First-principles data

- ORb (Immm): LAK (remark: doubtful: it includes the strain energy of another functional's geometry) energy of formation -1.2 eV per atom [observed: formation enthalpy -472 kJ/mol for Rb2O2 (298 K)]
- D022 Al3Zr (I4/mmm): DFT (PBE) energy of formation -0.5 eV per atom [observed: Al3Zr (D023 tetragonal (tI16), I4/mmm): formation enthalpy -206.4 kJ/mol (298 K, solution calorimetry in liquid Al)]
- B1 CGe: DFT-LDA (remark: doubtful: it includes the strain energy of another functional's geometry) energy of formation 1.2 eV per atom
- Co2GeSi (P21): DFT-LDA (remark: doubtful: it includes the strain energy of another functional's geometry) energy of formation -0.4 eV per atom
- FeNi4 (C2/m): MACE-MPA-0 (machine-learned potential) energy of formation 0.0 eV per atom
- GeSi3TiZr (C2): PET-OMat-S (machine-learned potential) energy of formation -0.5 eV per atom
- tetragonal scheelite BiO4V: DFT (PBE) (remark: doubtful: it includes the strain energy of another functional's geometry) energy of formation -1.9 eV per atom
- rock-salt SnAs (Fm-3m): MACE-MPA-0 (machine-learned potential) energy of formation -0.1 eV per atom